DFT results

crystal; space group; case; functional; remark; result; measured
PbSbO2I; P21/m; -; DFT (LDA); -; calculated bandgap energy 2.1 eV; PbSbO2I (alloy, I4/mmm): band gap = 2.48 eV (UV/Vis diffuse reflectance)
intermetallic CoNi7; Fm-3m; -; PBEsol+SOC; doubtful; D(E) averaged from about 0.2 eV below to about 0.2 eV above EF 1.594 states/eV per atom; -
BSb; P42/mnm; -; DFT-HSE06; -; calculated direct band gap 1.336 eV; -
ZrSn2S5Se; P3m1; -; rVV10+SOC; -; calculated bandgap energy 0.4 eV; -
ordered Cd0.5Hg0.25Zn0.25Se0.75S0.25; Pmm2; +1.2% isotropic strain within the (001) plane; DFT-HSE06; -; "calculated direct band gap 1.156 eV; strain energy 1.239 meV/atom; average in-plane stress (tensile positive) 0.617 GPa"; -
Ta2GeSi3; P4mm; -; DFT-PBEsol; -; "softest optical mode frequency at q = 0 (negative if unstable) 130.2 1/cm; e-ph resistivity at room temperature (I ∥ ab) 9.460 micro-ohm cm; phonon-limited electrical resistivity ρc at room temperature 13.09 micro-ohm cm; λep 0.277; electron mean free path at room temperature 13.26 nm"; TaGe0.5Si1.5 (alloy, P6222): resistivity = 73 μΩ cm (298 K)
SbB4P3As2; R3m; at 6 GPa; DFT (LDA); -; D(E) averaged from about 0.2 eV below to about 0.2 eV above EF 0.105 states/eV per atom; -
cesium beryllium arsenide Cs4BeAs2; R-3m; -; DFT-r2SCAN; -; "mass per unit volume 3.768 g/cc; ⟨dNN⟩ 2.986 Å; lattice parameter along the a axis 6.212 Å; unit-cell parameter c 27.31 Å; average distance from the As site to its first coordination shell 2.074 Å"; -